Calculated properties

| Crystal | Space group | System | measured | Theory | Result |
|---|---|---|---|---|---|
| LaNi2B2 | I4/mmm | - | - | r2SCAN meta-GGA | shear modulus 48 GPa; Young's modulus 127 GPa |
| lanthanum cobalt oxide | No. 2 | - | LaCoO3 (R-3c): formation enthalpy = -1232 kJ/mol (powder, 298.15 K, acid solution calorimetry) | r2SCAN meta-GGA | formation energy -2.6 eV per atom |
| Pd5Pt3 | R-3m | (0001) surface | - | r2SCAN meta-GGA | surface energy 1.6 J/m² |
| LiAlS2 | Pna21 | start: r²SCAN | - | GW (G₀W₀@r2SCAN) | theoretical band gap 6.3 eV |